We ran MACE-MPA-0 (machine-learned potential) on Mg2Pd3Bi (space group C2/m) and found that its volume per atom is 18 A^3/atom.

We ran r2SCAN meta-GGA on Pd2GaS3 (space group Cm) and found that its volume per atom is 19 A^3/atom.

When Mn3Re3Cd2Ge4 (space group Cmmm) is calculated with MACE-MPA-0 (machine-learned potential), the volume per atom is 18 A^3/atom.

We ran DFT (PBEsol) on Ti5Zn4Al (space group P4/mmm) and found that its volume per atom is 15 A^3/atom.

We ran r2SCAN meta-GGA on Cs2TaBr3ClI2 (space group Fmm2) and found that its volume per atom is 38 A^3/atom.

When L12 FeNi3 (space group Pm-3m) is calculated with MACE-MPA-0 (machine-learned potential), the volume per atom is 11 A^3/atom. Experiment gives it a volume of 11.14 Å³/atom (diffraction).

We ran SevenNet-0 (machine-learned potential) on Ta4C2SbAs (space group P-6m2) and found that its volume per atom is 15 A^3/atom.

When Nb2Ni (space group P4/nmm) is calculated with DFT (PBEsol), the volume per atom is 15 A^3/atom.

When spinel cadmium indate is calculated with r2SCAN meta-GGA, the volume per atom is 14 A^3/atom. In the lab, CdIn2O4 (Fd-3m) shows a volume of 13.75 Å³/atom (diffraction).

When La2PdAl2 (space group C2/m) is calculated with DFT (PBEsol), the volume per atom is 23 A^3/atom.

We ran r2SCAN meta-GGA on β-LiSn (space group I41/amd) and found that its volume per atom is 21 A^3/atom. Experiment gives LiSn (P2/m) a volume of 20.53 Å³/atom (diffraction).

When GeO2 (germanium dioxide) (space group C2/m) is calculated with HSE06 hybrid DFT, the volume per atom is 10 A^3/atom. As measured, GeO2 (P42/mnm) has a volume of 9.20 Å³/atom (diffraction).

When MgZnGeO4 (space group Cm) is calculated with WC, the volume per atom is 12 A^3/atom.

When HfVTa2Ge2 (space group I4mm) is calculated with HSE06 hybrid DFT, the volume per atom is 17 A^3/atom.

We ran SevenNet-0 (machine-learned potential) on Y4ScGa3C4O4 (space group Pm) and found that its volume per atom is 14 A^3/atom.

When Ba2SnPb3Te6 (space group Cm) is calculated with DFT (PBEsol), the volume per atom is 36 A^3/atom.

We ran MACE-MPA-0 (machine-learned potential) on Mn6Ge2P (space group P-62m) and found that its volume per atom is 13 A^3/atom.

We ran DFT (PBEsol) on BaRuRhP2 (space group I-4m2) and found that its volume per atom is 19 A^3/atom.

We ran r2SCAN+rVV10 on Y2Ni2O5 (space group P42/m) and found that its volume per atom is 11 A^3/atom.

We ran HISS on Ta3Nb3In2 (space group I4mm) and found that its volume per atom is 19 A^3/atom.

We ran r2SCAN meta-GGA on ScSi (scandium monosilicide) (space group Pnma) and found that its volume per atom is 18 A^3/atom.

We ran r2SCAN meta-GGA on Sc4ZnC2Bi (space group P-6m2) and found that its volume per atom is 18 A^3/atom.

We ran r2SCAN+SOC on RhPt2Al3 (space group P4/mmm) and found that its volume per atom is 14 A^3/atom.

When Cd2Zn6SeS5Te2 (space group Cm) is calculated with DFT (PBEsol), the volume per atom is 23 A^3/atom.